Simulation summary

HSE06 run on hexagonal GdInO3 finished: calculated widest gap in the density of states around EF = 3.452 eV, calculated energy separation between the highest filled and lowest empty states = 3.452 eV, highest spin magnetic moment among all atomic sites = 6.943 Bohr magnetons
r2SCAN+rVV10 run on tetragonal LaNbO4, Ru on the Nb site, 1 in 8 finished: calculated widest gap in the density of states around EF = 1.493 eV, calculated energy separation between the highest filled and lowest empty states = 0.398 eV [measured: LaNbO4 (C2/c): optical gap = 4.35 eV (from a fit that allows for excitons, at an unstated temperature, by diffuse reflectance, on a powder)]
HSE06+D3(BJ) run on alpha-As2Se3, Cl on the Se site (site 1 of 3), 1 in 24 finished: calculated widest gap in the density of states around EF = 0.952 eV, calculated energy separation between the highest filled and lowest empty states = 0.000 eV [measured: undoped As2Se3 (monoclinic, P21/c): optical gap = 2.0 eV (single crystal, 10 K, direct-transition fit to absorption edge)]
DD-RSH-CAM+SOC run on Zn10S2TeSe7 in P1, far pair finished: calculated widest gap in the density of states around EF = 2.604 eV, calculated energy separation between the highest filled and lowest empty states = 2.604 eV
r2SCAN run on Ga6Al2As7Sb in Pmm2, orthorhombic, neutral vacancy on the Al sublattice, 32-atom cell (remark: doubtful: the moment doesn't fit the electron count, so bands are partly filled on this k-mesh) finished: calculated widest gap in the density of states around EF = 0.689 eV, calculated energy separation between the highest filled and lowest empty states = 0.000 eV
HSE06 run on Sr4PbO5 in I4 finished: calculated widest gap in the density of states around EF = 3.748 eV, calculated energy separation between the highest filled and lowest empty states = 3.748 eV
PBEsol run on W3MoSSe7 in Pm, monoclinic, As on the Se site (site 6 of 7), 1 in 14 finished: calculated widest gap in the density of states around EF = 0.805 eV, calculated energy separation between the highest filled and lowest empty states = 0.000 eV
PBEsol run on LaYSiO5 in Pc, monoclinic finished: calculated widest gap in the density of states around EF = 4.728 eV, calculated energy separation between the highest filled and lowest empty states = 4.728 eV
r2SCAN+rVV10 run on Na3MoCl6 in P-31c, trigonal, Nb on the Mo site, 1 in 4 (remark: doubtful: the run may have ended in a false, metastable or unconverged electronic or spin state) finished: calculated widest gap in the density of states around EF = 1.310 eV, calculated energy separation between the highest filled and lowest empty states = 0.000 eV
r2SCAN run on Re2SSeTe2, sheet finished: calculated widest gap in the density of states around EF = 1.206 eV, calculated energy separation between the highest filled and lowest empty states = 1.206 eV
PBE0 run on ordered Mg0.5Zn0.5O in P6_3mc, hexagonal, neutral vacancy on the O sublattice (next to 1 Mg and 3 Zn), 32-atom cell finished: calculated widest gap in the density of states around EF = 3.193 eV, calculated energy separation between the highest filled and lowest empty states = 3.193 eV [measured: Mg0.5Zn0.5O (alloy, P63mc): band gap = 4.5 eV (film)]
PBEsol run on CdGa4O7 in C2/c, monoclinic, Hg on the Ga site (site 2 of 2), 1 in 8 finished: calculated widest gap in the density of states around EF = 1.363 eV, calculated energy separation between the highest filled and lowest empty states = 0.163 eV
DD-r2SCANH run on K5AgO2Cl2 in Cmmm, orthorhombic finished: calculated widest gap in the density of states around EF = 4.978 eV, calculated energy separation between the highest filled and lowest empty states = 4.978 eV
LDA run on ordered SiS0.5Se1.5 in Cm, monoclinic, Te on the Se site (site 1 of 3), 1 in 24 (remark: doubtful: it relaxed to a cell whose proportions differ from the given one's by over 8%) finished: calculated widest gap in the density of states around EF = 1.448 eV, calculated energy separation between the highest filled and lowest empty states = 1.448 eV
HSE06 run on TlHSnF6 in P1, triclinic, In on the Sn site, 1 in 4 finished: calculated widest gap in the density of states around EF = 3.070 eV, calculated energy separation between the highest filled and lowest empty states = 1.434 eV, total magnetization of the cell = 1 Bohr magnetons, highest spin magnetic moment among all atomic sites = 0.511 Bohr magnetons
B3PW91 run on breathing pyrochlore CuInCr4S8, Cl on the S site (next to 3 Cr and 1 In), 1 in 16 (remark: doubtful: the moment doesn't fit the electron count, so bands are partly filled on this k-mesh) finished: calculated widest gap in the density of states around EF = 1.027 eV, calculated energy separation between the highest filled and lowest empty states = 0.000 eV, total magnetization of the cell = 24.5 Bohr magnetons, highest spin magnetic moment among all atomic sites = 3.183 Bohr magnetons
HSE06 run on CaB12Sn in Fm-3m, neutral Ca vacancy, 56-atom cell finished: calculated widest gap in the density of states around EF = 0.545 eV, calculated energy separation between the highest filled and lowest empty states = 0.000 eV
evGW0@PBEsol run on Li2BaSiSSe3 in Cm, monoclinic, Te on the S site, 1 in 8 finished: calculated widest gap in the density of states around EF = 3.300 eV, calculated energy separation between the highest filled and lowest empty states = 3.300 eV
DD-r2SCANH run on monoclinic InVO4 in C2/m, monoclinic, Ga on the In site (site 2 of 2), 1 in 4 finished: calculated widest gap in the density of states around EF = 5.789 eV, calculated energy separation between the highest filled and lowest empty states = 5.789 eV
DD-r2SCANH run on cubic MgO2, Mn on the Mg site, 1 in 16 finished: calculated widest gap in the density of states around EF = 7.546 eV, calculated energy separation between the highest filled and lowest empty states = 7.546 eV, total magnetization of the cell = 5 Bohr magnetons, highest spin magnetic moment among all atomic sites = 4.481 Bohr magnetons [measured: MgO2 (Pa-3): optical gap = 4.41 eV (nanostructure, UV-Vis absorption)]
r2SCAN run on Hf2ZrTiSe8, 2D sheet finished: calculated widest gap in the density of states around EF = 0.572 eV, calculated energy separation between the highest filled and lowest empty states = 0.572 eV
evGW0@r2SCAN run on ordered Mg0.5Cd0.5S in P-4m2, tetragonal, neutral vacancy on the S sublattice, 32-atom cell finished: calculated widest gap in the density of states around EF = 3.628 eV, calculated energy separation between the highest filled and lowest empty states = 3.628 eV
revPBE0 run on CdI2-type HfS2, Te on the Hf site, 1 in 9 finished: calculated widest gap in the density of states around EF = 2.831 eV, calculated energy separation between the highest filled and lowest empty states = 2.831 eV [measured: undoped HfS2 (1T layered, P-3m1): band gap = 2.0 eV]
DD-r2SCANH run on CdI2-type NiO2 finished: calculated widest gap in the density of states around EF = 1.972 eV, calculated energy separation between the highest filled and lowest empty states = 1.972 eV